{"compound": "InGa3N3Sb", "space_group": "P3m1", "system": "ε_biax = -2.4% in the (0001) plane, all other strains zero", "method": "GFN1-xTB (tight binding)", "ΔE vs. the undeformed cell [meV per atom]": 13.42, "average in-plane stress (tensile positive) [GPa]": -6.360}
{"compound": "zinc-blende ZnSe", "space_group": "F-43m", "method": "r²SCAN+rVV10", "calculated E_g (direct) [eV]": 1.861, "measured": "band gap 2.82 eV (zincblende, direct)"}
{"compound": "Nb2TiVO8", "space_group": "Pmmm", "method": "r²SCAN", "formation enthalpy [eV atom⁻¹]": -3.0}
{"compound": "ordered GaP0.75As0.25", "space_group": "P-4m2", "system": "(001) plane strained biaxially by -2.4%", "method": "PBE+D3", "lowest zone-center optical phonon frequency (negative if imaginary) [1/cm]": 69.11}
{"compound": "Mg2ZnO3", "space_group": "P-6m2", "system": "+0.5% biaxial strain in the (0001) plane", "method": "mBJ", "conduction-band effective mass [m₀]": 0.44}
{"compound": "YSc4Al2N7", "space_group": "I4mm", "method": "SevenNet-l3i5 (machine-learned potential)", "formation enthalpy [eV atom⁻¹]": -1.6}
{"compound": "galena (PbS)", "space_group": "Fm-3m", "method": "HSE", "calculated E_g (direct) [eV]": 0.880, "measured": "smallest direct gap 0.41 eV (rocksalt, 300 K, direct)"}
{"compound": "L12 Pt3In", "system": "(111) plane strained biaxially by -1.6%", "method": "SevenNet-l3i5 (machine-learned potential)", "volume [Å³/atom]": 16, "measured": "unstrained Pt3In (Pm-3m): volume 15.86 Å³/atom (diffraction)"}
{"compound": "ordered ZnS0.5Te0.5", "space_group": "P3m1", "system": "at 0.5 GPa", "method": "HSE06@PBE", "calculated E_g (direct) [eV]": 1.027}
{"compound": "In2GaAsSb2", "space_group": "Pmn21", "system": "-1.2% uniaxial strain along [100]", "method": "LDA", "volume [Å³/atom]": 29}
{"compound": "ordered Sn0.5Ge0.5O2", "space_group": "I-4m2", "system": "+2.4% [001] uniaxial strain, lateral dimensions fixed", "method": "GGA-PBEsol", "calculated E_g (direct) [eV]": 1.158}
{"compound": "ScFe3O6", "space_group": "R3", "method": "vdW-DF-cx", "remark": "doubtful: it includes the strain energy of another functional's geometry", "formation enthalpy [eV atom⁻¹]": -2.0}